DFT results

* MgSn3Te4 (magnesium tin telluride) [R3m, rhombohedral]: r2SCAN+rVV10 E_form -0.4 eV per atom
* Tl-Bi compound TlBi [P-3m1, trigonal]: r2SCAN+rVV10 ρ 10.26 g/cm^3, cohesive energy (E_coh) 2.38 eV per atom, DOS at EF 0.293 per eV per atom
* Pb2Be4O7 (lead beryllium oxide) [P6_3mc, hexagonal]: r²SCAN B0 173 GPa
* Be2TeSe [Pna2_1, orthorhombic], (100) surface plane: r2SCAN+rVV10 surface energy γ 0.6 J m-2
* CaY4ReIr2AlH24 [P3m1]: r²SCAN rigidity modulus 31 GPa, tensile modulus 80 GPa
* VIrGe (vanadium iridium germanide) [F-43m, cubic], temperature: 300, grain: 20: r2SCAN+rVV10 c-axis lattice thermal conductivity at 300 K from the Boltzmann transport equation with r2SCAN 35.23 W m-1 K-1
* Al2TiO5 (dialuminium titanium pentaoxide) [Pnnm, orthorhombic]: r²SCAN net magnetic moment μ 0.0 μ_B/atom
* Sc2SeS [R3m, rhombohedral]: Boltzmann transport at a constant relaxation time (r2SCAN's bands fitted to HSE06's, with spin-orbit coupling) complexity factor Nv*K* at a hole doping level of 10²⁰ cm⁻³ and T = 300 K 1.5
* Cs2WO3S [P-3, trigonal], (11-20) surface plane: r²SCAN (remark: perhaps lowered by a distortion) surface energy γ 0.1 J m-2
* Ra4Ba4PtHf7O24 [P-3m1, trigonal]: r2SCAN+rVV10 V/N 15 Å³ per atom
* Hg2GeTe4 [I-4, tetragonal], temperature: 600, bands: hse06, carriers: holes, doping: 19: AMSET without the carriers' screening of phonons (r2SCAN's bands fitted to HSE06's, with spin-orbit coupling) AMSET-predicted Seebeck coefficient α at nh = 10¹⁹ cm⁻³ and T = 600 K 302 μV K⁻¹, peak thermoelectric power factor (PF) for holes calculated with AMSET at 600 K 13.7 μW/(cm K²), doping-optimised p-type AMSET power factor along the most favourable axis at 600 K 14.4 μW/(cm K²), ratio of the maximum p-type power factor along the best axis to the worst-axis power factor at the same carrier concentration (AMSET, 600 K) 1.1, p-type zT_max at 600 K for an assumed κ_lat 0.49
* AlSb2O6 [P4_2/mnm, tetragonal]: r²SCAN absolute reflectance anisotropy between polarizations at 633 nm 0 points, avg. imaginary dielectric constant from band-to-band transitions (800–2500 nm) 1.0, ⟨σ_abs⟩/V over the 700–1350 nm band for a small sphere in H₂O 24.3 μm² per μm³, ⟨σ_abs⟩/V over the 400–700 nm band for a small sphere in H₂O 1.4 μm² per μm³
* pyrite-type nickel diarsenide [Pa-3, cubic]: r²SCAN V/N 16 Å³ per atom [experimental value: volume = 16.01 Å³/atom (diffraction)]
* AlB2-type hafnium diboride [P6/mmm, hexagonal]: r²SCAN ρ 11.21 g/cm^3, formation energy with respect to competing phases -271 meV per atom, cohesive energy (E_coh) 7.32 eV per atom, DOS at EF 0.09 per eV per atom [experimental value: density = 11.2 g/cm³ (AlB2 type, X-ray density), cohesive energy = 494 kcal/mol (derived from formation enthalpy at 298 K)]
* RbAu [Fm-3m], (100) surface: r²SCAN surface energy γ 0.1 J m-2
* tetragonal zircon BiVO4 [I41/amd]: DD-RSH-CAM with spin-orbit coupling calculated bandgap 4.3 eV